Simulation summary

Q: What does DFT-PBE give for WMoO6 (Amm2) (remark: doubtful)?
A: The static dielectric constant is 118.4.

Q: What does DFT-PBE give for GaAlP2 (P-4m2) (+2% biaxial strain in the (001) plane)?
A: The static dielectric constant is 12.0.

Q: What does DFT (LDA) give for ZnMgSe<sub>2</sub> (R3m, #160)?
A: The static dielectric constant is 8.6.

Q: What does DFT-PBEsol give for InAlP2 (P-4m2) (+1.6% uniaxial strain along [001])?
A: The static dielectric constant is 12.2.

Q: What does PW91 give for Na2Te (Fm-3m) (+0.8% uniaxial strain along [111])?
A: The static dielectric constant is 7.8.

Task: estimate the DFT-PBEsol result for Cd<sub>2</sub>MgSeTe<sub>2</sub> (P3m1, #156) (ε_[1-100] = -2.4%, uniaxial) (remark: doubtful).
Answer: static dielectric constant 10.3

Q: What does DFT-r2SCAN give for Al3As2Sb (I-4m2) (+1% biaxial strain in the (001) plane)?
A: The static dielectric constant is 11.0.

Q: What does DFT-PBE give for rutile GeO<sub>2</sub> (remark: doubtful)?
A: The static dielectric constant is 15.3.
In the lab, it shows a static permittivity of 14.5 (single crystal, in the basal plane, infrared reflectance).

Q: What does PBEsol+D3(BJ) give for Na<sub>3</sub>OCl (Pm-3m, #221)?
A: The static dielectric constant is 12.6.

Task: estimate the DFT-PBEsol result for rhombohedral GaF<sub>3</sub> (lattice fixed to that of AlF<sub>3</sub>).
Answer: static dielectric constant 6.6

Q: What does DFT-PBEsol give for ZnCdMgSe<sub>3</sub> (P3m1, #156) (remark: doubtful)?
A: The static dielectric constant is 9.7.

Q: What does DFT-PBE give for Cd<sub>2</sub>SSe (P3m1, #156) (-3.6% (0001) biaxial strain, out-of-plane dimension fixed) (remark: doubtful)?
A: The static dielectric constant is 9.9.

Task: estimate the DFT-PBEsol result for CuLaOS (P4/nmm, #129) (biaxially strained by -2% in the (001) plane).
Answer: static dielectric constant 19.2

Task: estimate the DFT-PBEsol result for SnSi<sub>4</sub>C<sub>5</sub> (P3m1, #156).
Answer: static dielectric constant 11.2

Task: estimate the DFT (LDA) result for rutile-type SiO<sub>2</sub> ([100], [001] shear strain component = +2.4%).
Answer: static dielectric constant 10.2
Experiment gives unstrained SiO2 (amorphous, fused quartz) a static permittivity of 3.78 (at 1 kHz).

Task: estimate the DFT-PBEsol result for GaB2N3 (Imm2) (+1.6% biaxial strain in the (001) plane, other dimensions held).
Answer: static dielectric constant 9.6